Task: estimate the r2SCAN+rVV10 result for RbMn3CrO8 in R3m.
Answer: formation energy -2.17 eV/atom

Q: What does DFT-r2SCAN give for Li5Mn2NbO8 in I4/m, tetragonal?
A: The density is 4.23 g/cm³, the energy above competing phases is 91 meV/atom and the cohesive energy is 5.04 eV/atom.

In experiments on Ag2Se (P212121), the band gap is 0.2 eV (polycrystal).
Task: estimate the DFT-HSE06 result for Ag2Se in Cmcm.
Answer: calculated band gap 1.38 eV

In experiments on Ba2MnMoO6 (Fm-3m), the volume is 13.62 Å³/atom (diffraction).
Q: What does DFT-HSE06 give for double perovskite Ba2MnMoO6 in Fm-3m, cubic?
A: The volume is 13.7 Å³/atom.

Q: What does r2SCAN+rVV10 give for RbTl3Br2Cl2 in R-3m, rhombohedral?
A: The formation energy is -1.34 eV/atom.

Experiment gives YCo5 (hexagonal, P6/mmm) a density of 7.69 g/cm³.
Task: estimate the DFT-r2SCAN result for YCo5 in Imma, orthorhombic.
Answer: density 7.70 g/cm³, energy above competing phases 12 meV/atom, cohesive energy 4.71 eV/atom and states at Fermi level 0.73 per eV per atom

Task: estimate the r2SCAN+rVV10 result for tetragonal BaNi2P4.
Answer: density 5.17 g/cm³, energy above competing phases -19 meV/atom, cohesive energy 4.52 eV/atom and states at Fermi level 0.36 per eV per atom

Task: estimate the the calculation of magnetocrystalline anisotropy (cubic symmetry alone, to second order) result for Cs2KCrF6 in Fm-3m, cubic.
Answer: self-consistent anisotropy constant K in r2SCAN 0.00 MJ/m³ and self-consistent anisotropy energy per magnetic atom in r2SCAN 0.000 meV

Task: estimate the DFT-r2SCAN result for K3Ta3O6(BO3)2 in P-62m, hexagonal.
Answer: shear modulus 64.9 GPa and Young's modulus 172 GPa

Q: What does HSEsol give for Li5Te2I in R3m?
A: The formation energy is -1.18 eV/atom.

Task: estimate the r2SCAN+U+rVV10 result for MnThI6 in P-31m, trigonal.
Answer: volume 42.2 Å³/atom

Q: What does G0W0 from HSE06 give for Ag3Mn2F7 in Cm, monoclinic (start: HSE06)?
A: The band gap by G0W0 from HSE06 is 4.02 eV, the least direct gap within one spin by G0W0 from HSE06 is 4.20 eV, the splitting of the conduction edge between the spins by G0W0 from HSE06 is 0.00 eV and the splitting of the valence edge between the spins by G0W0 from HSE06 is 0.08 eV.

Q: What does DFT-r2SCAN give for HfVC in P4/nmm?
A: The volume is 13.3 Å³/atom.

Experiment gives Cs2LiVO4 (Cmc21) a volume of 19.02 Å³/atom (diffraction).
Task: estimate the DFT-r2SCAN result for Cs2LiVO4 in Cmc21, orthorhombic.
Answer: volume 18.9 Å³/atom

Q: What does r2SCAN+rVV10 give for Ba2Ca(BO3)2 in C2/m, monoclinic?
A: The formation energy is -3.16 eV/atom.

Task: estimate the DFT-r2SCAN result for Ni2ZnSi in Fm-3m.
Answer: magnetic moment 0.00 μB/atom

Q: What does r2SCAN+rVV10 give for HgCl in P21/c?
A: The energy above competing phases is 30 meV/atom.

Q: What does r2SCAN+rVV10 give for LuSb3O8 in C2?
A: The volume is 12.4 Å³/atom.

Q: What does r2SCANh give for LiInSe2 (LISe) in R-3m, rhombohedral?
A: The magnetic moment is 0.00 μB/atom.

Task: estimate the DFT-r2SCAN result for Pa2O4S in Cmmm, orthorhombic.
Answer: formation energy -3.46 eV/atom

Q: What does DFT-r2SCAN give for Na2CoI4 in I-42m, tetragonal?
A: The volume is 45.0 Å³/atom.

Task: estimate the DFT-PBE result for CuZnBeSe3 in C2221, orthorhombic.
Answer: calculated band gap 0.00 eV

Q: What does r2SCAN+rVV10 give for Ba2BiTe in C2/m, monoclinic?
A: The calculated band gap is 0.00 eV.

Task: estimate the DFT-r2SCAN result for Gd3OsC4 in Immm.
Answer: volume 14.3 Å³/atom

Q: What does DFT-r2SCAN give for Th2Pa7Co6 in R-3?
A: The volume is 19.9 Å³/atom.

Q: What does DFT-r2SCAN give for Na2MnP in P4/nmm, tetragonal?
A: The density is 2.40 g/cm³, the energy above competing phases is 42 meV/atom, the cohesive energy is 2.68 eV/atom and the states at Fermi level is 0.16 per eV per atom.

Task: estimate the DFT-r2SCAN result for TiWFe2B2 in P-62m, hexagonal.
Answer: volume 10.3 Å³/atom

Task: estimate the r2SCAN+rVV10 result for MnCl4 (manganese tetrachloride) in P2/c, monoclinic.
Answer: volume 22.7 Å³/atom

Task: estimate the DFT-PBE result for KTlCl4 in I41/a, tetragonal.
Answer: density 3.20 g/cm³, energy above competing phases -38 meV/atom and cohesive energy 2.62 eV/atom

Measurements on Ru2MnSb (Fm-3m) find an ordered moment of 4.4 μB (for Mn, neutron diffraction).
Task: estimate the DFT-PBE result for full-Heusler Ru2MnSb.
Answer: largest atomic moment 3.49 μB, magnetisation 0.77 T, size of the spin polarisation at Fermi level 95 % and lead of parallel spins over the best other order 9 meV per magnetic atom

When MoB (phase not stated) is measured, the density is 8.77 g/cm³ (X-ray).
Task: estimate the DFT-r2SCAN result for MoB (molybdenum monoboride) in Pnma, orthorhombic.
Answer: density 8.58 g/cm³, energy above competing phases 42 meV/atom, cohesive energy 6.39 eV/atom and states at Fermi level 0.52 per eV per atom

Task: estimate the DFT-PBE result for AlSbO3 in R-3, rhombohedral.
Answer: density 3.93 g/cm³, energy above competing phases -18 meV/atom and cohesive energy 5.25 eV/atom